formula & symmetry & experimental value & method & result \\
\hline
Nb₃TeSe₅ & No. 8 & - & r2SCAN+D3(BJ) & mean first-shell distance ⟨R⟩ for the Nb site 2.629 angstrom \\
36H-SiC & - & volume = 10.33 Å³/atom (diffraction) & EDIP (force field) & cell volume per atom 10.4 Å³ per atom \\